At the r2SCAN level, rock salt BaS (Fm3̄m) shows a mean atomic volume of 33.6 Å³ per atom. Experimentally, it has a volume of 32.58 Å³/atom (diffraction).

At the PBEsol level, Ba2TiSnO6 (Fm-3m) (+2.4% biaxial strain in the (001) plane) shows a mean atomic volume of 13.7 Å³ per atom.